Computed values

Crystal & Symmetry & System & observed & Theory & Remark & Result \\
\hline
Zn(N3)2 & P21/c & holes & - & HSE06+SOC & - & thermoelectric power (TEP) at 300 K with doping of 1e+18 per cubic centimetre 691 uV/K; thermoelectric power (TEP) at 300 K with doping of 1e+19 per cubic centimetre 493 uV/K; thermoelectric power (TEP) at 300 K with doping of 1e+20 per cubic centimetre 294 uV/K; thermoelectric power (TEP) at 300 K with doping of 1e+21 per cubic centimetre 98 uV/K \\
KH$_4$C$_2$PO$_6$ & P2$_1$, monoclinic & hole transport & - & r2SCAN+SOC & The holes are so heavy that they may hop rather than move in bands, which the calculation assumes & thermoelectric power (TEP) at 900 K with doping of 1e+18 per cubic centimetre 826 uV/K; thermoelectric power (TEP) at 900 K with doping of 1e+19 per cubic centimetre 628 uV/K; thermoelectric power (TEP) at 900 K with doping of 1e+20 per cubic centimetre 429 uV/K; thermoelectric power (TEP) at 900 K with doping of 1e+21 per cubic centimetre 228 uV/K \\
MgZnSe2 & Pmn21 & - & - & r2SCAN and r2SCAN+rVV10 & signs depend on the cell's orientation & ionic contribution to the Pockels coefficient r$_{13}$ 0.11 pm/V; ionic contribution to the Pockels coefficient r$_{51}$ -0.11 pm/V; ionic contribution to the Pockels coefficient r$_{23}$ 0.13 pm/V; ionic contribution to the Pockels coefficient r$_{42}$ 0.15 pm/V; ionic contribution to the Pockels coefficient r$_{33}$ -0.02 pm/V \\
vacancy-ordered double perovskite Rb$_2$PtI$_6$ & - & - & - & r2SCAN+rVV10 and r2SCAN & - & frequency of the most intense IR-active phonon 50 1/cm; intensity of the strongest IR band 157 km/mol; summed IR intensity ΣI_IR 244 km/mol; ω$_{LO}$,max 184 1/cm \\
Cs$_2$Li$_2$GeO$_4$ & P$\bar{1}$, triclinic & at 300 K & - & DFT (r2SCAN) & - & lattice thermal conductivity 1.1 W m-1 K-1; lattice thermal conductivity κ$_{pure}$ of isotopically pure material 1.1 W m-1 K-1; lattice thermal conductivity κ$_L$ for 100 nm grains 0.91 W m-1 K-1; lattice thermal diffusivity 0.54 mm²/s; isochoric volumetric heat capacity 1.97 MJ/(m³ K); heat-capacity-weighted anharmonic linewidth-to-frequency ratio in percent 4.4 \\
Heusler Pd2TiSn & Fm-3m & - & - & DFT (r2SCAN) & has imaginary modes; without LO-TO splitting & maximum zone-center phonon frequency (no LO-TO splitting) 180 1/cm \\
MgPSeS$_2$ & C2/m, monoclinic & - & - & r2SCAN+rVV10 & - & NN P–S separation 2.03 angstrom; NN P–Se separation 2.19 angstrom; NN Mg–S separation 2.62 angstrom \\
stephanite (Ag$_5$SbS$_4$) & - & - & - & hybrid DFT (HSE06) & - & high-frequency dielectric constant 7.79; refraction index 2.79; double refraction 0.092; below-gap reflectance 0.223; electronic polarizability 35.2 Å³ per formula unit \\
Na$_5$GdMo$_4$O$_{16}$ & I4$_1$/a, tetragonal & at 300 K & - & DFT (r2SCAN) & - & third-order force as a percentage of the second-order force for classical thermal displacements 15; % of heat-carrying phonon scattering from 4ph processes 9; percent of lattice heat conduction due to interband phonon tunneling 32 \\
CaV$_2$O$_6$ & C222, orthorhombic & - & CaV2O6 (C2/m): highest zone-centre phonon 958 cm⁻¹ (powder, Raman spectroscopy) & DFT (r2SCAN) & has imaginary modes; without LO-TO splitting & maximum zone-center phonon frequency (no LO-TO splitting) 983 1/cm \\
Cs$_5$Nb$_2$S$_4$Br$_9$ & Immm, orthorhombic & - & - & r2SCAN+rVV10 and r2SCAN & - & frequency of the most intense IR-active phonon 187 1/cm; intensity of the strongest IR band 147 km/mol; summed IR intensity ΣI_IR 1066 km/mol; ω$_{LO}$,max 582 1/cm \\
CdZnS2 & Pna21 & electrons & - & r2SCAN+SOC & - & thermoelectric power (TEP) at 300 K with doping of 1e+18 per cubic centimetre -276 uV/K; thermoelectric power (TEP) at 300 K with doping of 1e+19 per cubic centimetre -109 uV/K; thermoelectric power (TEP) at 300 K with doping of 1e+20 per cubic centimetre -29 uV/K \\